PbSO3 (Pnma): calculated and measured properties

Highest zone-center phonon (calculated without LO-TO splitting). In the lab it is 965 cm⁻¹ (powder, infrared absorption in Nujol mull). Calculations give 969 cm⁻¹ with r²SCAN.

Density. Experiment gives 6.468 g/cm³. Calculations give 6.57 g/cm³ with r2SCAN+rVV10, 6.43 g/cm³ with r²SCAN and 6.537 g/cm³ with GGA-PBEsol.

Formation energy. In the lab it is -657 kJ/mol, or -1.36 eV/atom (formation enthalpy, 298.15 K). Calculations give -1.397 eV/atom with r²SCAN, -1.377 eV/atom with GGA-PBEsol, -1.447 eV/atom with r2SCAN+rVV10 and -1.302 eV/atom with SevenNet-l3i5 (machine-learned potential).